DFT results

formula  space group  system  functional  remark  result  experiment
orthorhombic Cd2ZnSeTe2  #44  under biaxial strain of +2% in the (100) plane  DFT (PBE)  doubtful: the gap is so narrow that the bands may be inverted  direction-averaged hole mass mh (harmonic mean) 0.092 m_e  -
tetragonal TiZrN2  #123  -  revPBE  -  DOS within ~0.2 eV of EF 0.427 states/eV per atom; average Fermi velocity 7.182 10⁵ m/s  -
hexagonal FeIr2Ni  #187  cell parameters taken from FeCo2Ni  DFT (r2SCAN)  -  DOS within ~0.2 eV of EF 1.094 states/eV per atom; average Fermi velocity 3.707 10⁵ m/s  -
monoclinic IrNi7Si8  #8  under biaxial strain of +1% in the (001) plane  DFT (PBEsol)  -  volume per atom 12 Å3/atom  -
Ca2Cu2VO5  Cmmm  -  PBE+U  -  formation energy -2.1 eV atom⁻¹  -
rhombohedral LiPt2In3  #160  -  PET-OMat-S (machine-learned potential)  -  G_Hill 14.82 GPa; Hill-averaged Young's modulus 41.70 GPa; elastic stiffness coefficient c11 98.91 GPa; elastic stiffness coefficient c12 66.54 GPa; elastic stiffness coefficient c13 61.75 GPa; elastic stiffness coefficient c33 94.85 GPa  -
tetragonal MoGeSi  #107  under biaxial strain of +1% in the (001) plane  DFT (PBEsol)  -  volume per atom 15 Å3/atom  -
tetragonal CoNiAl2  #123  at 4.5 GPa  DFT (PBE)  -  DOS within ~0.2 eV of EF 0.567 states/eV per atom; average Fermi velocity 3.722 10⁵ m/s  -
L10 FePt  P4/mmm  -1.6% biaxial strain in the (001) plane  DFT (LDA)  -  DOS within ~0.2 eV of EF 0.694 states/eV per atom; average Fermi velocity 4.723 10⁵ m/s; spin polarisation of the electronic states near the Fermi level -30.30 %; highest spin magnetic moment among all atomic sites 2.812 Bohr magnetons  FePt (P4/mmm): ordered moment 2.8 μB (for Fe, by neutron diffraction, on a bulk sample)
tetragonal Ca2InTaO6  #87  -  DFT (PBEsol)  -  volume per atom 13 Å3/atom  -
NaPt4Sb2  R-3m  -  DFT (PBE)  -  volume per atom 20 Å3/atom  -
ZrTiMo2Si8  Pm  -  optB88-vdW  doubtful: it includes the strain energy of another functional's geometry  formation energy -0.3 eV atom⁻¹  -